First-principles data

- MoTe2 (space group P-6m2): HISS calculated smallest direct gap 1.437 eV [experiment: MoTe2 (P63/mmc): smallest direct gap 1.03 eV (room-temperature photoluminescence)]
- LaYO3 (space group R-3), Sr substituting for Y, 1 in 6: GGA-PBEsol lattice constant a 5.999 Å, lattice constant c 15.33 Å, mean distance from the doped site to its 6 nearest neighbours 2.484 Å, change in volume per atom 1.595 %
- Pd4Cu3Sn2 (space group C2/m): SevenNet-l3i5 (machine-learned potential) (remark: without LO-TO splitting) highest zone-center phonon frequency 183 cm⁻¹
- CsCl-type OsAl, (1 1 0) surface, 6.4 Å thick: HSEsol calculated band gap 0.00 eV [experiment: bulk OsAl (Pm-3m): band gap 0 eV (a metal, no gap)]
- URe3O12 (space group Im-3m): GAM formation energy -1.48 eV per atom
- BaLaPd2Sb2 (space group P-3m1), Vac_Pd^{0}, 24-atom supercell: HSE (remark: doubtful) density of states within about 0.4 eV of the Fermi level 0.292 states/eV per atom
- CaNi2Ga (space group P63/mmc), (10-10) surface, 3.5 Å thick: GGA-PBEsol (remark: doubtful) density of states within about 0.2 eV of the Fermi level 0.883 states/eV per atom
- HfWO4 (space group I41md), (1 1 0) surface, 9.6 Å thick: HSE calculated band gap 0.33 eV
- Ni2AgCuIn2 (space group P3m1), (11-20) surface, 8.7 Å film: TM (remark: doubtful: it includes the strain energy of another functional's geometry) surface energy 1.39 J/m²
- Cd6STe5 (space group P3m1), Ag_Cd (site 4 of 6), 1 out of 18: r²SCAN lattice constant a 4.532 Å, lattice constant c 22.45 Å, mean distance from the doped site to its 4 nearest neighbours 2.762 Å, change in volume per atom -0.759 %
- 2H-NbSe2, O_Se, 1 out of 16: rVV10 density of states within about 0.4 eV of the Fermi level 0.718 states/eV per atom
- YO (space group R-3m): SevenNet-0 (machine-learned potential) volume 18.5 Å³ per atom
- Co3Pt5 (space group P4/mmm): r²SCAN density of states within about 0.2 eV of the Fermi level 0.745 states/eV per atom, spin polarisation near the Fermi level -56.64 %, largest spin moment on one atom 2.190 μB
- ordered Cd0.8Zn0.2Se0.2Te0.8 (space group I-4m2): r2SCAN+SOC mean electron effective mass 0.09 electron masses
- TaFeRhZn (space group F-43m), (1 1 0) surface, 8.5 Å thick: GGA-PBEsol calculated band gap 0.00 eV
- hR6-CaSi2, Vac_Ca^{0}, 24-atom simulation cell, Si-rich chemical potentials: GGA-PBEsol formation energy 1.53 eV